First-principles data

According to HSE, ZrSnO4 (I41md) has a mean atomic volume of 12.5 Å³ per atom. At the optB86b-vdW level, a Ge₂LaMgPd₂(101̄0) slab (P3̄m1) (t_film = 15.0 Å) shows a WF of 4.53 eV. According to r²SCAN, a MoNiSi(100) slab (Pnma) (t_film = 11.9 Å) has an average DOS within approximately ±0.2 eV of the Fermi level of 0.617 states/eV per atom. At the HSE12s level, an Al₂AuCu₃(001) slab (I4₁/amd) (t_film = 17.2 Å) shows a WF of 4.51 eV. According to PET-OMat-S (machine-learned potential), Ge₂LaPt (Cmcm) has a Θ_D (elastic) of 246.1 K. At the r²SCAN level, a MgTlY(101̄0) slab (P6̄2m) (t_film = 12.9 Å) shows a WF of 3.40 eV. According to GGA-PBEsol, ordered ZrSe₁.₇₅S₀.₂₅ (R3m) has an E_f of -1.37 eV atom⁻¹. At the GGA-PBEsol level, a thin (101̄1)-oriented layer of CoPt₄ (film thickness ~7 Å, {733}-oriented with respect to the parent cubic axes, Ir in place of the outermost Pt) shows a WF of 5.60 eV. At the GGA-PBEsol level, neutral In on the Au site (site 2 of 6) in AgAu₁₂In₃ (Amm2) (32-site supercell, all Δμ = 0 relative to the elemental phases) shows a defect formation enthalpy ΔH_f of -0.10 eV. According to GGA-PBEsol, a neutral Sr interstitial in Sr3RhN3 (P63/m) (28-atom cell) has an average DOS within approximately ±0.4 eV of the Fermi level of 0.617 states/eV per atom. According to optB88-vdW, the (110) surface of ZrTe₂ (zirconium ditelluride) (C2/m) (t_film = 10.7 Å) (remark: doubtful: it includes the strain energy of another functional's geometry) has an E_surf of 0.74 J m-2. At the rVV10 level, FeNiTe (P3̄m1) shows a compression modulus of 55 GPa. According to HSE, TiNbRu2 (P4/mmm) has an average DOS within approximately ±0.4 eV of the Fermi level of 0.591 states/eV per atom. According to HSE, a LaNbOP(100) slab (P4/nmm) (t_film = 12.0 Å) has an average DOS within approximately ±0.2 eV of the Fermi level of 0.241 states/eV per atom. According to vdW-DF3-opt2, Te₆TiWZr (P312) has an average DOS within approximately ±0.4 eV of the Fermi level of 0.617 states/eV per atom. According to HISS, a substitutional Co impurity at the Cd site in Ag₂CdS₄Si (Pmn2₁) (1 of 4 replaced) has a calculated widest DOS gap near the Fermi level E_F of 2.809 eV, a calculated electronic gap between occupied and empty levels of 2.809 eV, a net spin magnetic moment per cell of 3 Bohr magnetons and a maximum local spin moment of 2.654 Bohr magnetons. As measured, undoped Ag2CdS4Si (Pmn21) has a band gap of 2.56 eV (powder, diffuse reflectance). According to r²SCAN, a substitutional Ag impurity at the Ge site (next to 6 Pd and 3 Ti) in GePdTi (P6̄2m) (1 of 9 replaced) has a lattice parameter a of 6.621 angstrom, a c lattice constant of 3.725 angstrom, a mean distance between the dopant and its 9 nearest neighbours of 2.678 angstrom and a relative change in mean atomic volume of 1.107 %. According to r²SCAN, AgSbTe (C2/m) has an average DOS within approximately ±0.4 eV of the Fermi level of 0.217 states/eV per atom. According to HSE, a Cd₃PbS₄(010) slab (Cm) (t_film = 8.4 Å) has an ionisation energy of 5.69 eV. At the PBEsol+D3(BJ) level, an ordered Si₀.₅Ge₀.₅O₂(010) slab (Cmmm) (t_film = 9.2 Å) shows an ionisation energy of 7.58 eV. At the r2SCAN+D3(BJ) level, a two-dimensional structure of ordered InSe₀.₇₅S₀.₂₅ (P2/m) (number of layers: 2) shows an ionisation energy of 5.98 eV. At the r²SCAN level, a Li₃Ni₂O₆Sb(010) slab (C2/m) (t_film = 13.4 Å) shows an E_surf of 1.37 J m-2. At the MACE-MPA-0 (machine-learned potential) level, a Nb₄Ru(110) slab (C2/m) (t_film = 12.7 Å) shows an E_surf of 2.40 J m-2. At the r²SCAN level, the (001) surface of TiAl8 (I4/mmm) (3.9 Å film) shows a calculated band gap of 0.00 eV. According to HSEsol, a MoRu₂(0001) slab (P6₃/mmc) (t_film = 19.6 Å) has a WF of 4.60 eV. At the SevenNet-0 (machine-learned potential) level, a neutral H interstitial in BaIrGaO6 (P312) (27-atom cell, from the pure elements) shows a defect formation enthalpy ΔH_f of -1.60 eV. According to HSE, an AlGaHf(100) slab (P4/nmm) (t_film = 7.7 Å) has a calculated band gap of 0.00 eV. According to r2SCAN+D3(BJ), the (10-10) surface of Li3LaAs2 (P-3m1) (18.7 Å film) has an ionisation energy of 4.07 eV. At the GGA-PBEsol level, Nb substituting for Ca in CaF2 (Fm-3m) (5% Nb) (remark: doubtful: the cell isn't fully relaxed) shows a net spin magnetic moment per cell of 1 Bohr magnetons and a maximum local spin moment of 0.634 Bohr magnetons. At the SevenNet-0 (machine-learned potential) level, an AlAs₄BGa₂(112̄0) slab (R3m) (t_film = 5.8 Å) shows an E_surf of 0.31 J m-2. At the WC level, a substitutional Pd impurity at the Ta site in LaTaO₄ (lanthanum tantalate) (Cmc2₁) (doped with 12.5% palladium) (remark: doubtful: the cells may be in different spin or electronic states, so their differences needn't come from the stated change) shows a maximum local spin moment of 0.548 Bohr magnetons. At the r²SCAN level, a substitutional Mo impurity at the Si site in cubic calcium metasilicate perovskite (1 of 8 replaced) (remark: doubtful: differences from other cells or methods may come from unequal k-meshes, smearings or other settings) shows a maximum local spin moment of 1.171 Bohr magnetons.